1T-SnSe2 in P-3m1, sheet, 1 layer; HSE06@PBE; electron affinity: 5.0 eV; vs experimental value: SnSe2 (P-3m1): electron affinity = 5.18 eV (n-type)
Na2H6SnO6 in No. 148, nanosheet, 2 monolayers; PBE0@PBE; electron affinity: 1.4 eV
HfZrO4 in Pc, (010) surface, 10.5 Å film; HSE06@PBE; electron affinity: 2.5 eV
digallium tritelluride (010) in No. 9, 6.4-Å-thick slab; PBEsol+D3; electron affinity: 4.5 eV
w-boron nitride (11-20) in No. 186, 7.7-Å-thick slab; HSEsol; electron affinity: 2.2 eV; vs experimental value: BN (cubic, F-43m): electron affinity = -0.3 eV
AlIn4GaTe3Se3, sheet; PBEsol (remark: doubtful); electron affinity: 3.9 eV
ThOSe in P4/nmm, (100) surface, 6.0 Å film; r²SCAN; electron affinity: 2.5 eV
gallium(III) arsenide (110), 10.0-Å-thick slab; PBEsol; electron affinity: 4.3 eV; vs experimental value: electron affinity = 4.07 eV (single crystal, (110) face, photoelectric threshold minus gap)
SiGe2N4 in P21/m, (010) surface, 7.6 Å film; WC; electron affinity: 4.9 eV
α-germanium monotelluride (11-20) in No. 160, 10.4-Å-thick slab; SCAN; electron affinity: 4.3 eV; vs experimental value: GeTe (R3m): electron affinity = 4.2 eV (2e+20 carriers per cm³, from Al-Al2O3-GeTe junction, tunnelling)
InAlZnO4 in R3m, (11-20) surface, 4.9 Å film; r²SCAN; electron affinity: 4.1 eV
ordered Hf0.5Ti0.5O2 (100) in No. 119, 5.8-Å-thick slab; PBE; electron affinity: 4.0 eV
beta-cristobalite silicon dioxide (110) in No. 122, 8.8-Å-thick slab; PBE0@PBE; electron affinity: 3.5 eV; vs experimental value: SiO2 (amorphous): electron affinity = 0.9 eV (298 K)
PbSnSe2, nanosheet; PW91 (remark: doubtful); electron affinity: 3.0 eV
cubic argentous oxide (111), 8.1-Å-thick slab; WC; electron affinity: 4.6 eV
chalcopyrite copper indium diselenide (110) in No. 122, 6.1-Å-thick slab; PBEsol; electron affinity: 4.6 eV; vs experimental value: CuInSe2 (chalcopyrite, I-42d): electron affinity = 4.6 eV (300 K)
t-zirconium oxide (100), 9.0-Å-thick slab; PBEsol; electron affinity: 2.1 eV; vs experimental value: ZrO2 (phase not stated): electron affinity = 2.5 eV
B8 magnesium telluride (10-10), 14.7-Å-thick slab; LDA; electron affinity: 4.6 eV
BiSbSTe2 in No. 160, nanosheet, 1-layer; PBE+D3(BJ) (remark: doubtful); electron affinity: 4.2 eV
BNbO4 (110) in No. 141, 8.9-Å-thick slab; PBE; electron affinity: 5.2 eV
ordered Cd0.5Zn0.5O (11-20) in No. 156, 10.1-Å-thick slab; LDA; electron affinity: 5.5 eV
NaSnN (11-20) in No. 186, 8.3-Å-thick slab; HSE06; electron affinity: 2.7 eV
ilmenite-type LN (10-11) in No. 148, 8.7-Å-thick slab; PBE; electron affinity: 3.6 eV; vs experimental value: LiNbO3 (R3c): electron affinity = 1.5 eV
WMoS2Te2 in No. 8, nanosheet, 2 monolayers; r²SCAN+D3(BJ); electron affinity: 3.9 eV
2H-aluminium phosphide (11-20), 9.7-Å-thick slab; WC; electron affinity: 4.0 eV
WSeTe, V(Se)× center in a sheet, 36 atoms/cell; r²SCAN (remark: doubtful); electron affinity: 4.3 eV
ordered SnS0.5Se1.5 in No. 6, nanosheet, 1-layer; rev-vdW-DF2 (remark: doubtful); electron affinity: 5.5 eV
tetragonal germanium(IV) sulfide (110) in No. 122, 11.8-Å-thick slab; r²SCAN; electron affinity: 4.5 eV
thortveitite-type magnesium pyroarsenate (110), 5.1-Å-thick slab; HSE06@PBE; electron affinity: 3.7 eV
TiSnO4 (010) in No. 65, 10.1-Å-thick slab; rev-vdW-DF2; electron affinity: 5.9 eV
chalcopyrite AgInS2 in I-42d, (110) surface, 8.2 Å film; PBEsol; electron affinity: 4.6 eV
zinc(II) oxide (10-10), 11.4-Å-thick slab; PBEsol+D3(BJ); electron affinity: 5.1 eV; vs experimental value: electron affinity = 4.6 eV ((10-10) face)